Li4Mg2SiGeO8 in Pm; LDA; calculated VBM–CBM gap: 4.2 eV
InAlO3 in R32; PBE; calculated VBM–CBM gap: 2.4 eV
Ru in Fm-3m, (111) surface plane, film thickness 4.4 Å; PBE; calculated VBM–CBM gap: 0.0 eV; vs measured: bulk Ru (P63/mmc): band gap = 0 eV (a metal, no gap)
SnGe5 in Imm2; r²SCAN; calculated VBM–CBM gap: 0.0 eV
NaSnN in P63mc, (11-20) surface plane, film thickness 6.6 Å; HSE06; calculated VBM–CBM gap: 1.3 eV
perovskite YTiO3 in Pnma, (100) surface plane, film thickness 8.6 Å; PBE; calculated VBM–CBM gap: 0.0 eV; vs measured: bulk YTiO3 (Pnma): band gap = 0.6 eV (single crystal, 4 K, absorption onset)
Y2Hf2O7 in C2/m, (010) surface plane, film thickness 14.1 Å; r²SCAN; calculated VBM–CBM gap: 4.1 eV
CaH2 in Fm-3m; WC; calculated VBM–CBM gap: 0.0 eV
2H-ScCuO2, (11-20) surface plane, film thickness 4.8 Å; HSEsol; calculated VBM–CBM gap: 3.2 eV; vs measured: bulk ScCuO2 (phase not stated): optical gap = 3.3 eV
ScLa2FeO6 in R-3; HSE06 (remark: not the ground state); calculated VBM–CBM gap: 1.4 eV
ilmenite-type LiNbO3, (10-11) surface plane, film thickness 17.3 Å; HSE06@PBE; calculated VBM–CBM gap: 5.6 eV; vs measured: bulk LiNbO3 (R3c): optical gap = 3.85 eV (optical absorption)
La2WO6 in R-3, (11-20) surface, 9.6 Å film; PBE; calculated VBM–CBM gap: 3.0 eV
Sr2NF in R-3m, (11-20) surface plane, film thickness 7.6 Å; PBE; calculated VBM–CBM gap: 0.6 eV
wurtzite CdTe in P63mc, (10-10) surface plane, film thickness 4.0 Å; PBE; calculated VBM–CBM gap: 1.7 eV; vs measured: CdTe (P63mc): band gap = 1.47 eV (film, UV-Vis absorption)
Hf3TiS8 in P2/m, sheet, 2 layers; LDA; calculated VBM–CBM gap: 0.6 eV
SrSi2 in P4332, (001) surface, 8.2 Å film; SCAN; calculated VBM–CBM gap: 0.0 eV; vs measured: bulk SrSi2 (P4332): band gap = 0.04 eV (polycrystal, electrical transport)